We ran HSE06 on ordered Sn0.5Si2.5N4 [Pm, monoclinic] and found that its volume per atom is 11.3 Å3/atom.
Experimentally, unstrained InP (F-43m) has a volume of 25.03 Å³/atom (diffraction). When InP (indium phosphide) (under uniaxial strain of +1.6% in the [110] direction) is calculated with r²SCAN, the volume per atom is 25.9 Å3/atom.
When Ta2Se [P4/nmm, tetragonal] is calculated with HSE06+D3(BJ), the DOS near EF (about ±0.4 eV) is 0.397 states/eV per atom.
We ran r²SCAN+D3(BJ) on VHfS4 [P-6m2] (on the lattice of WHfS4) and found that its calculated bandgap energy is 0.00 eV.
When Na3LuO3 [Pm-3m, cubic] is calculated with PET-OMAD-S (machine-learned potential) (remark: without LO-TO splitting), the ω_max(Γ) is 380 cm⁻¹.
When ZnAlSiN3 [P21, monoclinic] is calculated with GW (G0W0 from HSE06), the calculated Eg^dir is 5.973 eV.
When CaCd7O8 [P3m1, trigonal] is calculated with r²SCAN, the elastic constant C13 is 90.99 GPa, the elastic constant C33 is 82.52 GPa, the elastic constant C44 is 21.26 GPa, the Poisson's ratio (Hill) is 0.424, the polycrystalline longitudinal sound velocity is 4.289 km/s and the polycrystalline shear wave velocity is 1.556 km/s.
We ran HSE06 on BaIrNiAg [R3m] and found that its volume per atom is 22.5 Å3/atom.
When Pt9Al2Sn [P-3m1] is calculated with AM05 (remark: doubtful: it includes the strain energy of another functional's geometry), the ΔHf is -0.59 eV atom⁻¹.
When CuHg2InS4 [Cm, monoclinic] is calculated with r²SCAN, the bulk modulus B0 is 61 GPa.
We ran PET-OMat-S (machine-learned potential) on Zr4W [I4/m, tetragonal] and found that its volume per atom is 21.6 Å3/atom.
We ran r²SCAN on ordered In0.5Al0.5O [P63/mmc, hexagonal] and found that its elastic constant C44 is 59.74 GPa, its Poisson's ratio (Hill) is 0.248, its polycrystalline longitudinal sound velocity is 7.040 km/s, its polycrystalline shear wave velocity is 4.075 km/s and its ΘD (elastic) is 592.9 K.
We ran r²SCAN on Rb3OI [Pm-3m] and found that its effective mass of electrons is 0.33 mₑ.
We ran HSE06 on BaLaZn2Si2 [P-3m1] (+1% biaxial strain in the (0001) plane) and found that its DOS near EF (about ±0.2 eV) is 0.476 states/eV per atom, its ΔE vs. the undeformed cell is 2.374 meV per atom and its half-trace of the in-plane stress tensor (compression negative) is 1.421 GPa.
When PbBi2SnO6 [R3, rhombohedral] is calculated with WC, the calculated Eg^dir is 2.362 eV.
We ran PBEsol on AuCu4 [I4/m, tetragonal] and found that its ΔHf is -0.02 eV atom⁻¹.
We ran HSE06 on CuZnScSe3 [Cm] (remark: doubtful) and found that its harmonic mean of the directional hole effective masses is 0.947 mₑ.
When Li2LaGaO4 [I-42m] is calculated with r²SCAN+D3(BJ)-ATM, the effective mass of electrons is 0.56 mₑ.
When K2LiAs [R3m, rhombohedral] is calculated with PBEsol, the minimum optical phonon frequency ω_min at the Γ point (imaginary modes negative) is 101.6 cm⁻¹.
We ran PBEsol on BaCuSi2P3 [P21/m, monoclinic] (remark: doubtful: the gap is so narrow that the bands may be inverted) and found that its effective mass of electrons is 0.26 mₑ.
When ZrTiZn [P4/nmm] (on the lattice of ZrTiCu) is calculated with r²SCAN-L, the DOS near EF (about ±0.2 eV) is 1.062 states/eV per atom.
We ran PBEsol0 on Rb2TlSbO4 [Imm2, orthorhombic] (in the unit cell of Rb2TlPO4) and found that its calculated Eg^dir is 4.709 eV.
Experiment gives unstrained SrCO3 (Pnma) a highest zone-centre phonon of 1546 cm⁻¹ (298 K, Raman spectroscopy). We ran HSE12s on SrCO3 (strontium carbonate) [R3m, rhombohedral] (under uniaxial strain of +1% in the [1-100] direction) (remark: without LO-TO splitting) and found that its ω_max(Γ) is 1525 cm⁻¹.
We ran PET-OMat-S (machine-learned potential) on Ba4Mg2PtAuSn4 [Imm2] and found that its volume per atom is 33.6 Å3/atom.